First-principles data

Formula & Symmetry & Case & Functional & Remark & Cell volume per atom [Å3/atom] & measured \\
\hline
AlBN$_{2}$ & #25 & at p = 4.5 GPa & r²SCAN+D3(BJ) & - & 11 & - \\
NiZnSe$_{2}$ & #166 & (0001) biaxial strain, ε = -0.8% & GGA-PBE & - & 17 & - \\
In$_{6}$AlSb$_{2}$As$_{5}$ & #8 & - & GGA-PBEsol & - & 29 & - \\
geikielite (magnesium titanate) & #148 & - & MACE-MPA-0 (machine-learned potential) & - & 11 & volume 10.25 Å³/atom (diffraction) \\
LiTi3O4 & Cmmm & at 20 GPa & SevenNet-0 (machine-learned potential) & doubtful: it relaxed to a cell whose proportions differ from the given one's by over 8% & 8 & - \\
MnZnTe$_{2}$ & #166 & - & GGA-PBEsol & - & 22 & - \\
Sc3InN4 & R-3m & - & SevenNet-l3i5 (machine-learned potential) & - & 12 & - \\
HfZrSe$_{2}$Te$_{2}$ & #10 & - & r²SCAN & - & 30 & - \\
InGa$_{3}$AlSb$_{5}$ & #160 & (0001) biaxial strain, ε = -1% & revTPSS & - & 30 & - \\
Ta$_{3}$Ag & #223 & - & GGA-PBEsol & - & 17 & - \\
CuSe2 & Pnnm & -1.6% biaxial strain in the (001) plane & GGA-PBEsol & - & 19 & unstrained CuSe2 (Pnnm): volume 20.40 Å³/atom (diffraction) \\
MgZn$_{5}$O$_{6}$ & #146 & (0001) biaxial strain, ε = -1% & GGA-PBEsol & - & 12 & - \\
CuPt-ordered GaAlAs2 & R3m & -2.25% uniaxial strain along [0001] & DFT-LDA & - & 22 & - \\
ScInAlN3 & I4mm & +1.5% biaxial strain in the (001) plane & PET-OMat-S (machine-learned potential) & - & 11 & - \\
TiNiSi & #216 & uniaxially strained by -0.8% along [111] & PET-MAD-S 1.6 (machine-learned potential) & - & 14 & unstrained TiNiSi (Pnma): volume 13.19 Å³/atom (diffraction) \\
SnSi$_{2}$O$_{6}$ & #21 & - & PET-OMAD-S (machine-learned potential) & - & 16 & - \\
Cd$_{8}$S$_{4}$Se$_{3}$Te & #6 & uniaxially strained by +2% along [001] & MACE-MPA-0+D3(BJ) (machine-learned potential) & - & 28 & - \\
Zr$_{2}$SbN$_{2}$ & #139 & at p = 2 GPa & PET-OMat-S (machine-learned potential) & - & 18 & - \\
NbWSe$_{4}$ & #187 & uniaxially strained by -3% along [1-100] & GFN1-xTB (tight binding) & - & 18 & - \\
Ba$_{5}$Cl$_{2}$Br$_{8}$ & #85 & - & PET-MAD-S 1.6 (machine-learned potential) & - & 35 & - \\
YPdScO$_{4}$ & #107 & - & MACE-MPA-0 (machine-learned potential) & - & 13 & - \\
MnSSe & #10 & - & vdW-DF-C09 & - & 18 & - \\
SrPbPI & #25 & - & PBE+D3 & - & 44 & - \\
Sn2GePb5 & Pmm2 & +2% biaxial strain in the (001) plane & GGA-PBE & - & 40 & - \\